Simulation summary

Within M06-2X, the strontium calcium oxide SrCaO₂ (No. 164) (P-3m1 ordered phase, 12% dissimilar pairs) is found to have a calculated energy band gap of 7.14 eV. Ba2SrIrO6 (Fm-3m) was studied in r2SCAN, where its calculated energy band gap equals 0.42 eV. the platinum nickel germanide PtNi₃Ge₄ (No. 6) (under uniaxial strain of +1.5% in the [010] direction) was studied in r2SCAN, where its calculated energy band gap equals 0.00 eV. the Ta-W-Ir compound Ta₂W₂Ir (No. 139) was studied in optB88-vdW, where its calculated energy band gap equals 0.00 eV. Within DD-RSH-CAM, O₂BrF (No. 9) (external pressure of 3 GPa) is found to have a calculated energy band gap of 6.06 eV. Ba₂C₂Br (No. 15) was studied in optB86b-vdW, where its calculated energy band gap equals 0.00 eV. Within r²SCAN0, BaSrCa₂Zn₂N₄ (No. 38) is found to have a calculated energy band gap of 2.29 eV. Within PBEsol+U+SOC, hexagonal close-packed La is found to have a calculated energy band gap of 0.00 eV. When La (phase not stated) is measured, the band gap is 0 eV (a metal, no gap). Sn2Te (Cmcm) was studied in mBEEF, where its calculated energy band gap equals 0.00 eV. Within HSE12s, the Mn-Ru-Ga compound MnRu₂Ga (No. 166) ((10-10)-plane biaxial strain: +0.75%) is found to have a calculated energy band gap of 0.00 eV. Within HSE06, Ti4VAl3 (I4/mmm) is found to have a calculated energy band gap of 0.00 eV. FeNi3S4 (P-43m) was studied in TASK (remark: doubtful), where its calculated energy band gap equals 0.00 eV. Within N12-SX, stannite Cu₂HgSnS₄ ((001)-plane biaxial strain: -1%) is found to have a calculated energy band gap of 0.80 eV. When unstrained Cu2HgSnS4 (I-42m) is measured, the band gap is 0.83 eV (powder, UV/Vis/NIR diffuse reflectance). Within r2SCAN, the barium magnesium zinc arsenide Ba₂MgZnAs₄ (No. 119) is found to have a calculated energy band gap of 0.00 eV. Within PBEsol+DMFT, the vanadium sulfide VS₃ (No. 63) (external pressure of 1 GPa) is found to have a calculated energy band gap of 0.00 eV. CoPtAuAgSn₄ (No. 8) was studied in PBEsol, where its calculated energy band gap equals 0.00 eV. weberite-type La₃NbO₇ (No. 62) ((100)-plane biaxial strain: +1.2%) was studied in GW (G0W0@r²SCAN), where its calculated energy band gap equals 4.81 eV. Measurements on unstrained La3NbO7 (phase not stated) find a band gap of 3.9 eV (powder). Within HSEsol, MgCd₃SeTe₃ (No. 156) ((0001)-plane biaxial strain: -3.6%) is found to have a calculated energy band gap of 1.18 eV. the sodium lithium tantalum oxide Na₂Li₂TaO₄ (No. 12) was studied in HSE06 (remark: doubtful: a missing or small moment may come from starting with too little spin, or none), where its calculated energy band gap equals 0.00 eV. the Ir-Cu-Al compound Ir₂Cu₃Al₃ (No. 156) ((0001)-plane biaxial strain: +1.5%) was studied in r2SCAN, where its calculated energy band gap equals 0.00 eV. Ga₂Al₂BP₅ (No. 160) (keeping the Ga₂Al₂BAs₅ lattice) was studied in HSE06, where its calculated energy band gap equals 1.42 eV. Within PBEsol, the Zr-Os-Co-Ga compound ZrOsCoGa (No. 216) (keeping the ZrFeCoGa lattice) is found to have a calculated energy band gap of 0.00 eV. Pb₃ZnS₂Te₂ (No. 156) was studied in PBE0, where its calculated energy band gap equals 2.09 eV. Within M06-2X, the rubidium potassium magnesium phosphide Rb₂K₂MgP₂ (No. 166) is found to have a calculated energy band gap of 2.54 eV.